DFT (r2SCAN) predicts that CoPd (Pmma) has a density of states N(E) averaged over approximately EF ± 0.4 eV of 0.814 states/eV per atom, a spin polarisation in the vicinity of the Fermi level of -69.33 %, a largest local spin magnetic moment μ_spin of 2.186 μB and a ΔH_mix from the P63/mmc end members Co and Pd of -4.001 meV atom⁻¹. When CoPd (phase not stated) is measured, the ordered moment is 2 μB (for Co, neutron diffraction). hybrid DFT (HSE06) predicts that the (001) surface of CoGa2Al6 (Immm) (12.5 Å film) has a work function φ of 4.50 eV. DFT (r2SCAN) predicts that strontium titanium oxide (P2_1/m) has a volume of 16.4 A^3/atom. When SrTiO3 (Pm-3m) is measured, the volume is 11.91 Å³/atom (diffraction). rev-vdW-DF2 gives InGa5Se5S (Cm) a volume of 25.2 A^3/atom. DFT-PBEsol gives RbLi2BiCl6 (R-3) an E_form of -1.60 eV per atom. r2SCAN+D3(BJ) gives a V_In^{0} center in SrIn2N2 (P6_3/mmc) (pure-element reservoirs, 40-atom supercell) a formation energy E_f of 4.73 eV. hybrid DFT (HSE06) predicts that a neutral Te vacancy in Cs2TeCl4I2 (I4/mmm) (36-atom cell, from the pure elements) has a formation energy E_f of 4.77 eV. DFT (r2SCAN) predicts that the (001) surface of HfVO4 (P21/c) (9.7 Å film) has an electron affinity χ of 5.16 eV. MN12-SX gives a P_Se center (site 1 of 2) in FrCrSe2 (R3m) (1 out of 14) (remark: doubtful) a calculated largest energy gap near the Fermi level of 0.733 eV, a calculated HOMO-LUMO gap of 0.733 eV, a cell spin magnetic moment of 20 μB and a largest local spin magnetic moment μ_spin of 3.439 μB. DFT (r2SCAN) predicts that the (10-10) surface of TaMo7 (R-3m) (6.4 Å film) has a density of states N(E) averaged over approximately EF ± 0.2 eV of 0.891 states/eV per atom. r2SCAN+rVV10+SOC gives a Zr_Hf center in HfRh3B (Pm-3m) (1 out of 7) a substitution energy E_sub of 0.10 eV. DFT (r2SCAN) gives Ti2In2P (R-3m) a calculated electronic band gap of 0.00 eV. hybrid DFT (HSE06) gives a Ti_Nb center (3-fold site) in niobium mononitride (P-62m) (1 out of 18) a substitution energy E_sub of -0.94 eV. hybrid DFT (HSE06) predicts that a Se_Bi center in cubic tripotassium bismuthide (Fm-3m) (1 out of 8) (remark: doubtful) has a substitution energy E_sub of -0.79 eV. DFT-PBEsol gives Ag4In (I4/m) a calculated electronic band gap of 0.00 eV. DFT (r2SCAN) predicts that a Be_In center in Pd3In (Pm-3m) (1 out of 8) has a substitution energy E_sub of 1.68 eV. HSE12 gives Cu2TeSe3(010) (Cc) (5.7 Å slab) an ionisation energy of 5.53 eV. DFT (r2SCAN) gives a neutral Zr vacancy (next to 4 Ag and 8 Zr) in HfZr4Ag (P4/mmm) (24-atom cell) an average outward breathing displacement of the defect's nearest neighbours of -0.065 Å and a largest host-atom relaxation distance of 0.158 Å. hybrid DFT (HSE06) predicts that ZrSnO4(001) (C2/c) (7.6 Å slab) has a surface energy γ of 1.14 J/m². DFT (r2SCAN) gives Hf substituting for Sc in ScRhPt2 (P4/mmm) (1 in 8) a cell length a of 3.926 Å, a length of lattice vector c of 4.003 Å, an average distance from the dopant site to its 12 nearest neighbors of 2.793 Å and a relative change in mean atomic volume of 0.202 %. DFT-PBEsol predicts that Nb2Mo2O9N (P1) (two dopants in close proximity) has a density of states N(E) averaged over approximately EF ± 0.4 eV of 0.201 states/eV per atom and a binding energy Eb of the defect pair (negative for attraction) of -0.888 eV. vdW-DF-C09 predicts that a neutral O vacancy (next to 1 Ta) in Ta2VO6 (C2/m) (36-atom cell) has a cell spin magnetic moment of 12 μB and a largest local spin magnetic moment μ_spin of 2.719 μB. DFT (LDA) gives Rh5Cu(101) (P4/mmm) (10.4 Å slab) a calculated electronic band gap of 0.00 eV. DFT-PBEsol predicts that BaGa2Ge2(010) (Cmcm) (10.7 Å slab) has a density of states N(E) averaged over approximately EF ± 0.2 eV of 0.379 states/eV per atom. DFT (r2SCAN) predicts that Ba2Sr2PbGeS8 (Pm) has a volume of 28.2 A^3/atom. AM05 predicts that a La_Mg^{0} center (9-fold site) in Mg4La3Sc (P4/mmm) (supercell of 32 atoms) has a density of states N(E) averaged over approximately EF ± 0.4 eV of 1.102 states/eV per atom. DFT (r2SCAN) gives Rh substituting for Co (next to 5 Hf and 2 Zr) in Hf3ZrCo2 (Pmc21) (1 in 8) a density of states N(E) averaged over approximately EF ± 0.4 eV of 0.685 states/eV per atom. rVV10 gives an isolated sheet of BiAsSe3 (R3m) (2-layer slab) an energy of cleavage of 0.45 J/m². hybrid DFT (HSE06) gives Hf3Ti2TaN6 (C2/m) a density of states N(E) averaged over approximately EF ± 0.4 eV of 0.319 states/eV per atom. DFT-PBEsol predicts that a Ta_Ge center in chalcopyrite cadmium germanium diphosphide (1 out of 8) has a cell spin magnetic moment of 1 μB and a largest local spin magnetic moment μ_spin of 0.369 μB. HSE06+D3 predicts that AlSiS3 (P-31m) has a G_VRH of 19.56 GPa, a Hill-averaged Young's modulus of 49.41 GPa, an elastic constant C11 of 168.8 GPa, an elastic constant C12 of 40.34 GPa, an elastic constant C13 of 3.36 GPa and an elastic constant C33 of 21.95 GPa. r2SCAN+rVV10 gives Mg6Si2N(111) (Fm-3m) (14.6 Å slab) a work function φ of 4.00 eV.